TaCl5 (C2/m): theory against experiment

Density
- calculated, r2SCAN+rVV10: 3.8 g/cm³
- lab: 3.68 g/cm³ (given as specific gravity)
- lab: 3.7 g/cm³

Volume
- calculated, DFT-PBE: 36.06 Å³/atom
- calculated, r2SCAN+D4: 27.16 Å³/atom
- calculated, SCAN: 27.45 Å³/atom
- calculated, PET-OMat (a learned potential that was trained on PBE), at its own relaxed structure and not DFT's: 34.53 Å³/atom
- calculated, DFT (LDA): 23.96 Å³/atom
- calculated, PBE0: 35.46 Å³/atom
- calculated, r2SCAN-L: 27.92 Å³/atom
- calculated, PET-MAD (a learned potential that was trained on r2SCAN), at its own relaxed structure and not DFT's: 28.31 Å³/atom
- calculated, BEEF-vdW: 30.32 Å³/atom
- calculated, vdW-DF2: 28.35 Å³/atom
- calculated, DFT-HSE06: 35.37 Å³/atom
- calculated, MACE-MPA-0 (a learned potential that was trained on PBE), at its own relaxed structure and not DFT's: 34.08 Å³/atom
- calculated, DFT-PBEsol: 29.64 Å³/atom
- calculated, DFT-r2SCAN: 28.7 Å³/atom
- lab: 26.38 Å³/atom (193 K, diffraction)

Formation energy
- calculated, r2SCAN0: -1.608 eV/atom
- calculated, optB86b-vdW: -1.557 eV/atom
- calculated, DFT-PBE: -1.399 eV/atom
- calculated, DFT-PBEsol: -1.411 eV/atom
- calculated, rev-vdW-DF2: -1.518 eV/atom
- calculated, SCAN: -1.57 eV/atom
- calculated, vdW-DF-cx: -1.505 eV/atom
- calculated, DFT (LDA): -1.554 eV/atom
- calculated, PBE0: -1.479 eV/atom
- calculated, PET-OMATPES (a learned potential that was trained on r2SCAN), at its own relaxed structure and not DFT's: -1.579 eV/atom
- calculated, DFT-HSE06: -1.472 eV/atom
- calculated, r2SCAN+D3: -1.638 eV/atom
- calculated, DFT-r2SCAN: -1.591 eV/atom
- calculated, rVV10: -1.554 eV/atom
- lab: -859 kJ/mol, or -1.484 eV/atom (formation enthalpy, monoclinic, 298 K)
- lab: -857 kJ/mol, or -1.48 eV/atom (formation enthalpy, 298 K)
- lab: -856 kJ/mol, or -1.479 eV/atom (formation enthalpy)
- lab: -206 kcal/mol, or -1.489 eV/atom (formation enthalpy)